{"compound": "FeNi₇", "space_group": "P4/mmm", "system": "neutral V(Ni) defect (site 1 of 3), 32-atom cell, Ni-rich", "method": "SevenNet-0 (machine-learned potential)", "defect formation energy [eV]": 1.22}
{"compound": "Au2BrI", "space_group": "Cmme", "method": "HSE06+D3(BJ)", "computed widest gap near the Fermi level [eV]": 2.322, "computed gap between filled and empty levels [eV]": 2.322}
{"compound": "Sc6Sn2O", "space_group": "Fm-3m", "method": "r²SCAN", "density of states within about 0.4 eV of the Fermi level [states/eV per atom]": 1.127}
{"compound": "Sr₂CuGaO₃S (1 0 0)", "space_group": "P4/nmm", "system": "5.8 Å film", "method": "HSE06", "computed smallest direct gap [eV]": 0.699, "measured": "bulk Sr2CuGaO3S (P4/nmm): band gap = 2.43 eV (powder, diffuse reflectance)"}
{"compound": "Nb4SnC2P", "space_group": "P-6m2", "system": "Al substituting for Sn, 1 in 4", "method": "PET-MAD-S 1.6 (machine-learned potential)", "substitution energy [eV]": -0.48}
{"compound": "ordered Si₀.₅Ge₀.₅ (0 1 0)", "space_group": "Cm", "system": "7.9 Å film, hydrogen-capped", "method": "LDA", "electron affinity [eV]": 3.61}
{"compound": "CoAl6Ge2", "space_group": "P31m", "system": "neutral Al vacancy (10-fold site), 27-atom cell", "method": "HSE06", "density of states within about 0.4 eV of the Fermi level [states/eV per atom]": 0.249}
{"compound": "CrMnPd6", "space_group": "P4/mmm", "system": "Fe substituting for Mn, 1 in 4", "method": "r2SCAN+rVV10", "density of states within about 0.4 eV of the Fermi level [states/eV per atom]": 1.042, "spin polarisation near the Fermi level [%]": 19.72, "net spin moment of the cell [μB]": 32.02, "largest spin moment on one atom [μB]": 4.277}
{"compound": "Co₂InSn₂Pb", "space_group": "Cmmm", "method": "PBEsol", "volume [Å³ per atom]": 18.3}
{"compound": "RbAuS2", "space_group": "Cmcm", "method": "mBEEF", "remark": "doubtful: it includes the strain energy of another functional's geometry", "energy of formation [eV per atom]": -0.75}
{"compound": "ordered NaBr₀.₂I₀.₈ (0 0 1)", "space_group": "I4/mmm", "system": "15.8 Å film", "method": "PBEsol", "surface energy [J/m²]": 0.12}
{"compound": "Cs2K2NiO4", "space_group": "Cm", "method": "PBEsol+SOC", "density of states within about 0.4 eV of the Fermi level [states/eV per atom]": 0.640, "largest spin moment on one atom [μB]": 0.847, "largest orbital moment on one atom, in size [μB]": 0.133}
{"compound": "FrZnI₃ (1 1 0)", "space_group": "Cmc2₁", "system": "14.5 Å film", "method": "PET-MAD-S 1.6 (machine-learned potential)", "surface energy [J/m²]": 0.12}
{"compound": "K₂P₃", "space_group": "Fmmm", "system": "neutral V(P) defect (4-fold site), 30-atom cell", "method": "LDA", "net spin moment of the cell [μB]": 0.998, "largest spin moment on one atom [μB]": 0.279}
{"compound": "M-type lutetium tantalate", "space_group": "C2/c", "method": "PBEsol", "mean electron mass [electron masses]": 1.52}
{"compound": "WNiSi (0 0 1)", "space_group": "Pnma", "system": "10.4 Å film", "method": "HISS", "computed band gap [eV]": 0.00}
{"compound": "BeZnSe₂", "system": "(010) thin film, about 8 Å thick ({110} on the underlying cubic axes)", "method": "HSE06", "ionization potential [eV]": 6.24}
{"compound": "IrInO₄ (0 0 1)", "space_group": "P2/c", "system": "7.9 Å film", "method": "PBEsol", "work function [eV]": 5.80}
{"compound": "BaTiRhP₂ (1 0 0)", "space_group": "I4̄m2", "system": "5.9 Å film", "method": "r²SCAN", "work function [eV]": 3.75}
{"compound": "HfZrMoN₃", "space_group": "P6₃mc", "system": "W(Mo) defect, 1 in 8", "method": "r²SCAN", "substitution energy [eV]": 0.19}
{"compound": "magnesium orthovanadate (Mg₃V₂O₈)", "space_group": "R3̄m", "system": "Nb(V) defect, 1 in 4", "method": "HSE06", "remark": "doubtful: it includes the strain energy of another functional's geometry", "substitution energy [eV]": -0.76}
{"compound": "MgLaZnIn", "space_group": "F4̄3m", "method": "r²SCAN", "volume [Å³ per atom]": 24.5}
{"compound": "Y3AsTe2", "space_group": "P-3m1", "system": "La substituting for Y (next to 3 As and 3 Te), 1 in 12", "method": "PBEsol", "substitution energy [eV]": -0.13}
{"compound": "NaLiV₂Se₄", "space_group": "C2/m", "method": "HSE06", "density [g/cm³]": 5.289, "mean distance to the nearest neighbour [Å]": 2.564, "mean distance from Se to its 3 nearest neighbours [Å]": 2.490}
{"compound": "Nb₃Mo₃CoAl", "space_group": "R3", "system": "neutral Nᵢ defect, 32-atom cell", "method": "PBEsol", "density of states within about 0.4 eV of the Fermi level [states/eV per atom]": 0.959, "spin polarisation near the Fermi level [%]": -0.10, "net spin moment of the cell [μB]": 3.555, "largest spin moment on one atom [μB]": 0.872}
{"compound": "Ta₂V₃W", "space_group": "R3̄m", "system": "neutral antisite vanadium on the tungsten sublattice, 24-atom cell, from the pure elements", "method": "PET-MAD-S 1.6 (machine-learned potential)", "defect formation energy [eV]": 0.06}
{"compound": "ordered Cs₀.₅Rb₀.₅Se₃", "space_group": "P1", "method": "HSE06", "energy of mixing from CsSe3 and RbSe3 in the P-1 structure [meV/atom]": 2.666}
{"compound": "TaCrN", "space_group": "P31m", "system": "O(N) defect (site 2 of 2), 1 in 9", "method": "rev-vdW-DF2", "remark": "doubtful: it includes the strain energy of another functional's geometry", "substitution energy [eV]": -0.44}
{"compound": "As₂Te₅", "space_group": "C2/m", "system": "neutral V(As) defect, 35-atom cell, As-rich", "method": "HSE06+D3(BJ)", "remark": "doubtful: it includes the strain energy of another functional's geometry", "defect formation energy [eV]": 1.63}
{"compound": "tantala (Ta₂O₅)", "space_group": "Cmmm", "system": "Si(O) defect (site 1 of 3), 1 in 20", "method": "HSE06", "computed widest gap near the Fermi level [eV]": 2.213, "computed gap between filled and empty levels [eV]": 0.000, "measured": "undoped Ta2O5 (phase not stated): band gap = 3.9 eV"}
{"compound": "ScTa₂VRu₄", "space_group": "P4/mmm", "method": "r2SCAN+rVV10", "density of states within about 0.4 eV of the Fermi level [states/eV per atom]": 0.466, "spin polarisation near the Fermi level [%]": 46.79, "largest spin moment on one atom [μB]": 1.620}
{"compound": "Ga₇N₃As₄", "space_group": "R3", "system": "O(N) defect, 1 in 6", "method": "HSE06", "substitution energy [eV]": -1.13}